At the PBE level, La3Sn4 (space group Cmcm) shows a unit-cell edge length a of 4.579 Å, a cell length b of 11.99 Å, a unit-cell parameter c of 16.03 Å, a density of 6.725 g/cm³, a mean NN distance of 3.149 Å and a distance from lanthanum to the closest atom in its first coordination shell of 3.243 Å. In experiments on La3Sn4 (Cmcm), a = 4.514, b = 11.904, c = 15.838 Å (single crystal, single-crystal X-ray diffraction, on the paper's own axes).

At the PBE+D3(BJ) level, ordered GaTe0.125Se0.875 (space group P3m1) (-0.8% isotropic strain within the (0001) plane) shows a unit-cell edge length a of 3.789 Å, a unit-cell parameter c of 32.17 Å, a density of 5.141 g/cm³, a mean NN distance of 2.475 Å, a distance from tellurium to the closest atom in its first coordination shell of 2.606 Å and a largest Te–ligand distance in the first coordination shell of 2.606 Å.

According to PBEsol, ordered Zr0.4Ti0.6N (space group I4/mmm) (-1.5% isotropic strain within the (001) plane) has a unit-cell edge length a of 3.045 Å, a unit-cell parameter c of 21.97 Å, a density of 6.456 g/cm³, a mean NN distance of 2.114 Å, a distance from zirconium to the closest atom in its first coordination shell of 2.153 Å and a largest Zr–ligand distance in the first coordination shell of 2.234 Å.

According to PBEsol, cobalt(II) selenide (space group P63/mmc) has a unit-cell edge length a of 3.549 Å, a unit-cell parameter c of 5.103 Å, a density of 8.227 g/cm³, a mean NN distance of 2.414 Å, a distance from cobalt to the closest atom in its first coordination shell of 2.414 Å and a largest Co–ligand distance in the first coordination shell of 2.551 Å. As measured, CoSe (P63/mmc) has a = 3.59, c = 5.27 Å (NiAs type) and a density of 7.65 g/cm³ (NiAs type).

At the PBE+D3(BJ) level, Bi4P3Cl3 (space group C2/m) shows a unit-cell edge length a of 19.34 Å, a cell length b of 3.564 Å, a unit-cell parameter c of 7.326 Å, a density of 6.867 g/cm³, a mean NN distance of 2.752 Å and a lattice parameter β (conventional cell) of 97.39 degrees.

At the PBEsol level, indium(III) oxide (space group C2/m) shows a unit-cell edge length a of 12.12 Å, a cell length b of 3.314 Å, a unit-cell parameter c of 6.864 Å, a density of 6.970 g/cm³, a mean NN distance of 2.090 Å and a lattice parameter β (conventional cell) of 106.3 degrees. As measured, In2O3 (bcc, Ia-3) has a density of 7.18 g/cm³.

According to PBEsol, In3AlP2As2 (space group Cm) (+1% biaxial strain in the (001) plane) has a unit-cell edge length a of 13.88 Å, a cell length b of 4.205 Å, a unit-cell parameter c of 7.145 Å, a density of 4.723 g/cm³, a mean NN distance of 2.492 Å and a distance from indium to the closest atom in its first coordination shell of 2.539 Å.

According to PBEsol, ordered Hf0.5Ti0.5Si (space group P21/m) (-1.6% isotropic strain within the (001) plane) has a unit-cell edge length a of 5.016 Å, a cell length b of 3.626 Å, a unit-cell parameter c of 6.771 Å, a density of 7.620 g/cm³, a mean NN distance of 2.490 Å and a distance from titanium to the closest atom in its first coordination shell of 2.564 Å.

At the PBE level, LiCu3 (space group I4/mmm) (-1% biaxial strain in the (110) plane) shows a unit-cell edge length a of 3.646 Å, a unit-cell parameter c of 7.273 Å, a density of 6.788 g/cm³, a mean NN distance of 2.555 Å, a distance from copper to the closest atom in its first coordination shell of 2.555 Å and a largest Cu–ligand distance in the first coordination shell of 2.602 Å.

At the PBEsol level, ordered In0.8Ga0.2As0.6Sb0.4 (space group Cm) (-1.6% isotropic strain within the (010) plane) shows a unit-cell edge length a of 14.27 Å, a cell length b of 4.423 Å, a unit-cell parameter c of 10.51 Å, a density of 5.742 g/cm³, a mean NN distance of 2.591 Å and a distance from antimony to the closest atom in its first coordination shell of 2.624 Å.

At the r2SCAN level, zinc-blende aluminum antimonide shows a unit-cell edge length a of 6.184 Å, a density of 4.178 g/cm³, a mean NN distance of 2.678 Å and a minimum nearest-neighbour distance for Al of 2.678 Å. Experimentally, AlSb (F-43m) has a = 6.136 Å (sphalerite, 298 K) and a density of 4.26 g/cm³ (cubic, 298 K).

At the PBEsol level, ordered Mg0.5Cd0.25Zn0.25S (space group Pm) (+1.5% isotropic strain within the (010) plane) shows a unit-cell edge length a of 6.976 Å, a cell length b of 3.916 Å, a unit-cell parameter c of 7.017 Å, a density of 3.263 g/cm³, a mean NN distance of 2.406 Å and a distance from zinc to the closest atom in its first coordination shell of 2.353 Å.

According to PBEsol, neodymium oxybromide (space group Cmme) (uniaxial strain ∥ [100]: -0.75%) has a unit-cell edge length a of 5.605 Å, a cell length b of 5.590 Å, a unit-cell parameter c of 7.570 Å, a density of 6.725 g/cm³, a mean NN distance of 2.596 Å and a distance from oxygen to the closest atom in its first coordination shell of 2.307 Å.

At the rev-vdW-DF2 level, h-boron nitride (P63/mmc starting geometry) shows a unit-cell edge length a of 2.510 Å, a unit-cell parameter c of 6.548 Å, a density of 2.307 g/cm³, a mean NN distance of 1.449 Å and a minimum nearest-neighbour distance for B of 1.449 Å. Experimentally, BN (P63/mmc) has a = 2.504, c = 6.661 Å (hexagonal (layered)) and a density of 2.25 g/cm³ (layered, graphite-like).

According to PBE, La11MnNi3Ge6 (space group Cm) has a unit-cell edge length a of 18.68 Å, a cell length b of 4.378 Å, a unit-cell parameter c of 14.19 Å and a lattice parameter β (conventional cell) of 105.8 degrees.

At the PBEsol level, GdNi5 (space group P6/mmm) (uniaxial strain ∥ [11-20]: -1.5%) shows a unit-cell edge length a of 4.829 Å, a unit-cell parameter c of 3.913 Å, a density of 9.574 g/cm³, a mean NN distance of 2.452 Å, a distance from nickel to the closest atom in its first coordination shell of 2.376 Å and a largest Ni–ligand distance in the first coordination shell of 2.414 Å. Measurements on unstrained GdNi5 (CaCu5 type, P6/mmm) find a density of 9.07 g/cm³ (X-ray density from lattice constants). Measurements on unstrained GdNi5 (P6/mmm) find a = 4.906 Å.

At the PBEsol level, silicon dicarbide (space group P-3m1) shows a unit-cell edge length a of 2.913 Å, a unit-cell parameter c of 7.421 Å, a density of 3.172 g/cm³ and a mean NN distance of 1.632 Å.

According to PBE, Nd3Ni6Ga2 (space group Im-3m) has a unit-cell edge length a of 9.043 Å.

At the r2SCAN level, ordered GaP0.75As0.25 (space group Amm2) (P = 1.5 GPa) shows a unit-cell edge length a of 3.870 Å, a cell length b of 7.740 Å, a unit-cell parameter c of 10.95 Å, a density of 4.525 g/cm³ and a mean NN distance of 2.357 Å.

According to PBE+U, huntite-type ErFe3B4O12 (space group R32) has a unit-cell edge length a of 9.609 Å and a unit-cell parameter c of 7.640 Å. When ErFe3B4O12 (R32) is measured, a = 9.566, c = 7.591 Å (296 K, diffraction).

According to PBE, delta2-molybdenum mononitride (uniaxial strain ∥ [1-100]: +2%) has a unit-cell edge length a of 2.898 Å, a unit-cell parameter c of 5.654 Å, a density of 8.997 g/cm³, a mean NN distance of 2.180 Å, a distance from molybdenum to the closest atom in its first coordination shell of 2.180 Å and a largest Mo–ligand distance in the first coordination shell of 2.186 Å. In the lab, unstrained MoN (hexagonal) shows a density of 9.18 g/cm³ (theoretical density).

At the PBE level, ScCr4As2 (space group P42/mnm) shows a unit-cell edge length a of 6.984 Å and a unit-cell parameter c of 4.024 Å.

According to PBEsol, zinc-blende cadmium sulphide (space group F-43m) (P = 4 GPa) has a unit-cell edge length a of 5.724 Å, a density of 5.117 g/cm³, a mean NN distance of 2.479 Å, a distance from cadmium to the closest atom in its first coordination shell of 2.479 Å, a largest Cd–ligand distance in the first coordination shell of 2.479 Å and a relative volume change of -5.584 %. Experimentally, CdS (cubic, F-43m) at ambient pressure has a density of 4.82 g/cm³. Experimentally, CdS (zincblende, F-43m) at ambient pressure has a = 5.82 Å (300 K).

At the PBE+U level, BaMn3Co4O12 (space group Im-3) shows a unit-cell edge length a of 7.446 Å.

According to PBE, K4Ni8Ga (space group C2/m) has a unit-cell edge length a of 18.93 Å, a cell length b of 5.199 Å, a unit-cell parameter c of 10.11 Å and a lattice parameter β (conventional cell) of 97.10 degrees.

At the PBE level, Sc3W3Bi2 (space group Amm2) (P = 2 GPa) shows a unit-cell edge length a of 4.975 Å, a cell length b of 6.632 Å, a unit-cell parameter c of 10.08 Å, a density of 11.03 g/cm³ and a mean NN distance of 2.740 Å.

According to PBE, body-centered cubic silver orthophosphate has a unit-cell edge length a of 6.099 Å, a density of 6.127 g/cm³ and a mean NN distance of 1.883 Å. Experiment gives Ag3PO4 (P-43n) a = 6.013 Å and a density of 6.37 g/cm³.

According to PBEsol, TiNiZn2 (space group Fm-3m) has a unit-cell edge length a of 5.921 Å, a density of 7.592 g/cm³ and a mean NN distance of 2.564 Å.

At the PBE level, ordered In0.5Ga0.5Te (space group I222) shows a unit-cell edge length a of 6.985 Å, a cell length b of 8.372 Å, a unit-cell parameter c of 8.459 Å, a density of 5.904 g/cm³ and a mean NN distance of 2.906 Å.

According to PBE, ordered Ta0.5Nb0.5As0.5P0.5 (space group Imm2) (+1% isotropic strain within the (100) plane) has a unit-cell edge length a of 3.347 Å, a cell length b of 3.467 Å, a unit-cell parameter c of 11.70 Å, a density of 9.289 g/cm³, a mean NN distance of 2.569 Å and a distance from tantalum to the closest atom in its first coordination shell of 2.578 Å.

According to PBEsol, InGa2N3 (space group P3m1) (-1% isotropic strain within the (0001) plane) has a unit-cell edge length a of 3.259 Å, a unit-cell parameter c of 16.30 Å, a density of 6.564 g/cm³, a mean NN distance of 1.965 Å, a distance from gallium to the closest atom in its first coordination shell of 1.919 Å and a largest Ga–ligand distance in the first coordination shell of 1.983 Å.

According to PBE, Co3Te4 (space group Fd-3m) has a unit-cell edge length a of 10.56 Å, a density of 7.756 g/cm³, a mean NN distance of 2.463 Å, a distance from tellurium to the closest atom in its first coordination shell of 2.423 Å and a largest Te–ligand distance in the first coordination shell of 2.563 Å.